| crystal | space group | system | method | driving force to decompose in water at pH 7 and 1.23 V [eV per atom] | share of its atoms other than O and H that dissolve or leave as gas at pH 7 and 1.23 V [%] | volume of the solids with oxygen that it turns into at pH 7 and 1.23 V, over its own |
|---|---|---|---|---|---|---|
| TeO2 | P2_1/c | pH: 7 | a Pourbaix diagram (r2SCAN+rVV10, with tabulated energies of ions and oxides) | 0.29 | 100 | 0.0 |
| Mo7Si15BAsO48 | P1 | pH: 7 | a Pourbaix diagram (r2SCAN+U, with tabulated energies of ions and oxides) | 0.32 | 100 | 0.0 |
| Ag2BiCuAl4O12 | Immm | pH: 7 | a Pourbaix diagram (r2SCAN, with tabulated energies of ions and oxides) | 0.07 | 25 | 1.1 |
| RuOs3 | P63/mmc | pH: 7 | a Pourbaix diagram (r2SCAN, with tabulated energies of ions and oxides) | 3.27 | 75 | 0.6 |
| Y7MoSi8O28 | P1 | pH: 7 | a Pourbaix diagram (r2SCAN, with tabulated energies of ions and oxides) | 0.12 | 100 | 0.0 |